Computed values

## Bi1 S1 Sb1 Te2, sheet
LAK results
formation energy: -0.12 eV/atom

## 3C-SiC in F-43m
DFT (PBE) results
remark: doubtful: it includes the strain energy of another functional's geometry
formation energy: -0.28 eV/atom
experimental value: formation enthalpy = -65.3 kJ/mol, or -0.338 eV/atom (cubic, beta, 298.15 K)

## cubic Fe1 Ir1 Ni2 in Fm-3m
DFT (PBE) results
remark: doubtful: a missing or small moment may come from starting with too little spin, or none
formation energy: 0.26 eV/atom

## monoclinic Hf1 Si4 Ti3 in Pm
WC results
remark: doubtful: it includes the strain energy of another functional's geometry
formation energy: -0.82 eV/atom

## tetragonal Ca1 N2 in I4/mmm
PET-OMAD-S (machine-learned potential) results
formation energy: -0.68 eV/atom

## tetragonal Mo1 O6 W1 in P4/n
DFT (PBEsol) results
formation energy: -2.07 eV/atom

## orthorhombic La1 Na1 O6 Ti2 in Amm2
DFT (PBE) results
formation energy: -3.04 eV/atom

## orthorhombic As1 In4 P2 Sb1 in Pmm2
SCAN results
remark: doubtful: it includes the strain energy of another functional's geometry
formation energy: -0.25 eV/atom

## HfZrNbN3 in P-3m1
PET-OMat-S (machine-learned potential) results
formation energy: -1.54 eV/atom

## CuInPCl in P-6m2
revPBE results
remark: doubtful: it includes the strain energy of another functional's geometry
formation energy: 0.09 eV/atom

## hexagonal Cu1 Ti1 in P-6m2
DFT (PBEsol) results
formation energy: 0.10 eV/atom
experimental value: Cu1 Ti1 (P4/nmm): formation enthalpy = -0.0995 eV/atom (powder, high-temperature calorimetry)

## KCuO in I4/mmm
DFT (PBEsol) results
formation energy: -0.99 eV/atom

## cubic Hf1 O4 Si1 in F-43m
DFT (PBE) results
formation energy: -3.15 eV/atom
experimental value: Hf1 O4 Si1 (I41/amd): formation enthalpy = -2050 kJ/mol, or -3.542 eV/atom (powder, 298 K, drop solution calorimetry)

## monoclinic Al1 Cu2 Ga1 O4 in P2/m
DFT (PBEsol) results
formation energy: -1.77 eV/atom

## monoclinic O4 Ti1 V1 in Pc
DFT (PBEsol) results
formation energy: -2.78 eV/atom

## cubic PdSe₂
DFT (PBE) results
formation energy: -0.26 eV/atom

## cubic Cd1 Lu4 Ni1 in F-43m
BLYP results
remark: doubtful: it includes the strain energy of another functional's geometry
formation energy: -0.30 eV/atom

## TaVO5 in Pmn21
r2SCAN meta-GGA results
remark: doubtful: it includes the strain energy of another functional's geometry
formation energy: -2.77 eV/atom

## hexagonal CdS
PBE+D3(BJ) results
formation energy: -0.70 eV/atom
experimental value: formation enthalpy = -162 kJ/mol (298 K)

## monoclinic Ge2 S1 Se1 in P2₁/c
r2SCAN+rVV10 results
formation energy: -0.27 eV/atom

## rhombohedral O2 Sn1 in R32
SevenNet-0+D3(BJ) (machine-learned potential) results
formation energy: -1.29 eV/atom
experimental value: O2 Sn1 (rutile, P42/mnm): formation enthalpy = -2.006 eV/atom

## hexagonal Ga1 Te1 in P6₃mc
PET-MAD-S 1.6+D3(BJ) (machine-learned potential) results
formation energy: -0.44 eV/atom
experimental value: Ga1 Te1 (C2/m): formation enthalpy = -78.8 kJ/mol (298 K, calorimetry)

## rhombohedral Al1 As4 B1 Ga2 in R3m
DFT (PBEsol) results
formation energy: -0.12 eV/atom

## rhombohedral Al3 As4 Bi1 Ga2 in R3m
DFT (PBE) results
formation energy: -0.30 eV/atom

## rhombohedral Al1 As4 Ga1 In2 in R3m
PET-OMat-S (machine-learned potential) results
formation energy: -0.29 eV/atom

## hexagonal Mo3 O8 W1 in P-6m2
DFT-LDA results
remark: doubtful: it includes the strain energy of another functional's geometry
formation energy: -2.26 eV/atom

## monoclinic Co3 Ge1 Ni1 Si3 in Pm
DFT-LDA results
remark: doubtful: it includes the strain energy of another functional's geometry
formation energy: -0.56 eV/atom

## trigonal Au1 In2 Sb2 in P-3m1
SevenNet-l3i5 (machine-learned potential) results
formation energy: 0.08 eV/atom

## tetragonal O6 Pb2 Ti1 Zr1 in P4/mmm
DFT-LDA results
formation energy: -2.71 eV/atom

## tetragonal Cs1 Na1 Nb2 O6 in P4/mmm
MACE-MPA-0 (machine-learned potential) results
formation energy: -2.43 eV/atom

## monoclinic Ag1 Co2 Pd1 in P2/m
WC results
remark: doubtful: it includes the strain energy of another functional's geometry
formation energy: 0.32 eV/atom

## tetragonal Ba2 O6 Ti1 Zr1 in P4/mmm
DFT-LDA results
remark: doubtful: it includes the strain energy of another functional's geometry
formation energy: -3.54 eV/atom